First-principles data

At the DFT (r2SCAN) level, SnGe in F-43m (at 6 GPa) shows a V/N of 26.4 Å³/atom.
At the revPBE level, TiCrCN in Cm (+1.2% [010] uniaxial strain) shows a computed electronic band gap of 0.00 eV.
At the r2SCAN+rVV10 level, Al₄CoRhMo₂ in R3̄m (pressurized to 12 GPa) (remark: doubtful) shows a net magnetization of 0.52 μ_B/atom.
At the DFT (r2SCAN) level, Hg3SnSe2Te2 in Pmmm shows a computed electronic band gap of 0.00 eV.
According to GFN1-xTB (tight binding), a 2D sheet of ordered W₀.₅Mo₀.₅Se₂ (biaxially strained in plane by -0.8%) has a computed electronic band gap of 1.75 eV.
At the DFT (PBE) level, Pb2Si4C3Ge3 in P3m1 shows a computed electronic band gap of 0.00 eV.
At the DFT (PBE) level, monoclinic WP₂ shows a shortest center-to-vertex distance in the P coordination polyhedron of 2.200 angstrom and a distance from P to its farthest first-shell neighbor of 2.779 angstrom.
As measured, unstrained FeBiO3 (R3c) has a volume of 12.46 Å³/atom (298 K, diffraction). At the DFT (PBE) level, α-FeBiO₃ (-0.8% [0001] uniaxial strain) (remark: not the ground state) shows a V/N of 12.3 Å³/atom.
At the r2SCAN+D3(BJ) level, ordered In₀.₅Al₁.₅O₃ in R3̄ (constrained to the GaAl₃O₆ lattice) shows a computed electronic band gap of 5.37 eV.
Experimentally, unstrained Al4C3 (D7_1 type, R-3m) has a = 3.33, c = 24.98 Å. Experimentally, unstrained Al4C3 (hexagonal, R-3m) has a density of 2.99 g/cm³. According to DFT (PBEsol), rhombohedral Al₄C₃ (under biaxial strain of +1.5% in the (0001) plane) has a lattice parameter a of 3.389 angstrom, a unit cell dimension c of 24.88 angstrom, a ρ of 2.898 g/cm3, a ⟨dNN⟩ of 1.977 angstrom, a shortest center-to-vertex distance in the C coordination polyhedron of 1.920 angstrom and a distance from C to its farthest first-shell neighbor of 2.193 angstrom.
In the lab, unstrained MnGeO3 (R-3) shows an ordered moment of 4.6 μB (for Mn, 4.2 K, time-of-flight neutron powder diffraction). At the DFT (r2SCAN) level, MnGeO₃ ilmenite (-1.2% [0001] uniaxial strain) shows a largest single-site spin moment (m_max) of 4.505 μB, a total energy per atom referenced to zero strain of 1.057 meV atom⁻¹ and a uniaxial normal stress (compression negative) of -2.498 GPa.
At the CHGNet 0.3.0+D3(BJ) (machine-learned potential) level, MoZrO₅ in Pm (under biaxial strain of +0.5% in the (010) plane) shows a total energy per atom referenced to zero strain of 0.591 meV atom⁻¹ and a mean biaxial stress (tension positive) of 1.308 GPa.
According to GFN1-xTB (tight binding), ordered Mo₀.₇₅W₀.₂₅S₂ in Imm2 (under biaxial strain of +1% in the (010) plane) (remark: doubtful: it relaxed to a cell whose proportions differ from the given one's by over 8%) has a computed electronic band gap of 0.86 eV.
Measurements on AlN (P63mc) find a volume of 10.43 Å³/atom (diffraction). At the AM05 level, AlN shows a V/N of 10.5 Å³/atom.
According to DFT (r2SCAN), YScAlInN4 in Cm (+2.4% uniaxial strain along [001]) has a lattice parameter a of 10.55 angstrom, a lattice constant b of 3.149 angstrom, a unit cell dimension c of 5.922 angstrom, a ρ of 5.621 g/cm3, a ⟨dNN⟩ of 2.127 angstrom and a shortest center-to-vertex distance in the Al coordination polyhedron of 1.916 angstrom.
According to DFT (PBEsol), CoMgO₂ in R3̄m (pressurized to 6 GPa) has a lattice parameter a of 2.909 angstrom, a unit cell dimension c of 14.57 angstrom, a ρ of 5.377 g/cm3, a ⟨dNN⟩ of 2.061 angstrom, a shortest center-to-vertex distance in the Mg coordination polyhedron of 2.049 angstrom and a distance from Mg to its farthest first-shell neighbor of 2.049 angstrom.
At the DFT (PBEsol) level, ordered Ge₁.₅Si₁.₅N₄ in Pm (under biaxial strain of +1.6% in the (010) plane) shows a distance from Ge to its farthest first-shell neighbor of 1.875 angstrom and a strain perpendicular to the (010) plane of -0.648 %.
According to DFT (PBEsol), TaNbC2 in P-6m2 has a formation energy per atom of -0.44 eV/atom.
As measured, unstrained Bi2SrO6 (P-31m) has an optical gap of 2.0 eV (diffuse reflectance). At the DFT (PBE) level, Bi₂SrO₆ in P3̄1m (+3% axial strain along [0001] at fixed cross-section) shows a computed electronic band gap of 1.30 eV.
According to DFT-LDA, C15 Co₂Ta (constrained to the ZrCo₂ lattice) has a ⟨dNN⟩ of 2.520 angstrom and a mean Ta-site bond distance (CN = 16) of 2.826 angstrom.
According to rev-vdW-DF2, ordered NiCl₁.₅Br₀.₅ in C2/m has a shortest center-to-vertex distance in the Ni coordination polyhedron of 2.386 angstrom and a distance from Ni to its farthest first-shell neighbor of 2.510 angstrom.
In experiments on unstrained BN (hexagonal, P63/mmc), the band gap is 5.9 eV (direct). At the PBE0 level, w-BN (-2.4% [112̄0] uniaxial strain) shows a computed electronic band gap of 7.12 eV.
According to DFT (PBEsol), HfSiC₂ in R3m (remark: doubtful: the cell is unstable against strain in DFT) has a stiffness matrix element C11 of 295.0 GPa, a stiffness matrix element C12 of 97.24 GPa, a stiffness matrix element C13 of 99.35 GPa, a stiffness matrix element C33 of 373.8 GPa and a stiffness matrix element C44 of -10.72 GPa.
According to optB88-vdW, Ni₂PtCoSi₄ in Pm (+1.6% axial strain along [100] at fixed cross-section) has a DOS within ~0.2 eV of EF of 0.287 states/eV per atom.